DFT results

Crystal & Space group & Case & Functional & Remark & V/N [Å3/atom] & lab value \\
\hline
InAlN$_{2}$ & Pna2$_{1}$ & - & GGA-PBE & - & 13.1 & - \\
Y$_{5}$Pb$_{3}$ & P6$_{3}$/mcm & biaxial ε$_{∥}$ = +2%, (10-10) plane & r²SCAN & - & 30.3 & - \\
TlGaTe$_{2}$ & P4/mmm & - & MACE-MPA-0 (machine-learned potential) & - & 30.9 & TlGaTe2 (I4/mcm): volume 30.48 Å³/atom (diffraction) \\
AuBe5-type HfNi$_{5}$ & - & - & DFT-LDA & - & 11.5 & - \\
cubic SrSnO3 & Pm-3m & - & PBEsol+D3(BJ) & - & 13.2 & SrSnO3 (Pnma): volume 13.07 Å³/atom (diffraction) \\
W$_{2}$CrO$_{9}$ & Cmmm & - & GGA-PBE & - & 14.6 & - \\
CoZnSi2As2 & R3m & - & SevenNet-l3i5 (machine-learned potential) & doubtful: it relaxed to a cell whose proportions differ from the given one's by over 8% & 16.2 & - \\
SnSiGe$_{2}$ & R3m & - & GGA-PBE & - & 25.8 & - \\
K$_{3}$B$_{2}$Nb$_{3}$O$_{12}$ & P31m & biaxial ε$_{∥}$ = +0.8%, (0001) plane & GGA-PBEsol & - & 13.3 & unstrained K3B2Nb3O12 (P31m): volume 13.16 Å³/atom (diffraction) \\
Ca$_{2}$FeNbO$_{6}$ & P4/mmm & - & GGA-PBEsol & - & 11.6 & - \\
In$_{4}$NPAs$_{2}$ & Cm & biaxial ε$_{∥}$ = +2.4%, (001) plane & GGA-PBEsol & - & 24.4 & - \\
Co$_{3}$In$_{2}$Te$_{2}$ & R-3m & ferromagnetic order & GGA-PBEsol & - & 18.2 & - \\